Computed values

| compound | space group | system | functional | result | experimental value |
|---|---|---|---|---|---|
| Pb2ZrHfO6 | P4mm | - | DFT-PBE | hole effective mass (harmonic mean over directions) 0.581 mₑ | - |
| La2GaInO6 | P4/mmm, No. 123 | - | r2SCANh | calculated min. direct gap 4.157 eV | - |
| Cr2Mn2C | P4/mmm | - | WC | near-Fermi-level density of states (DOS, window half-width ≈ 0.2 eV) 1.142 states/eV per atom | - |
| Mn4Sn2CN | P-3m1 | - | SCAN | net magnetic moment μ 1.16 μB per atom | - |
| Ag2In | P6_3/mmc, No. 194 | - | optB88-vdW | near-Fermi-level density of states (DOS, window half-width ≈ 0.2 eV) 0.268 states/eV per atom | - |
| hexagonal ReB2 | P6_3/mmc, No. 194 | +2% uniaxial strain along [1-100], other dimensions held | DFT-PBEsol | ⟨dNN⟩ 1.965 Å; smallest first-neighbour distance of rhenium 2.227 Å; maximum first-shell bond length around rhenium 2.268 Å | - |
| cubic perovskite LaAlO3 | - | -2.4% biaxial strain in the (111) plane | GW (G₀W₀@PBE) | calculated band gap 4.86 eV | unstrained LaAlO3 (rhombohedral perovskite, R-3c): band gap = 5.5 eV (single crystal, 300 K, VUV optical absorption) |
| In4Ga3As7 | R3m, No. 160 | R3m order with 14% unlike pairs | DFT-PBE | ΔHf -0.26 eV/atom | - |
| TiMoTe4 | P-3m1, No. 164 | -3% biaxial strain in the (0001) plane | rev-vdW-DF2 | near-Fermi-level density of states (DOS, window half-width ≈ 0.4 eV) 0.535 states/eV per atom; mean in-plane stress σ∥ (positive = tensile) -3.206 GPa | - |
| VSnS4 | P3m1 | -0.75% biaxial strain in the (0001) plane | MACE-MPA-0+D3(BJ) (machine-learned potential) | E(ε) − E(0) 1.100 meV per atom; mean in-plane stress σ∥ (positive = tensile) -1.227 GPa | - |
| Mn2SSe | P-6m2, No. 187 | +2% uniaxial strain along [1-100], other dimensions held | DFT-PBEsol | net magnetic moment μ 0.00 μB per atom | - |
| CrVTe4 | P2/m, No. 10 | - | LDA (VWN) | calculated band gap 0.00 eV | - |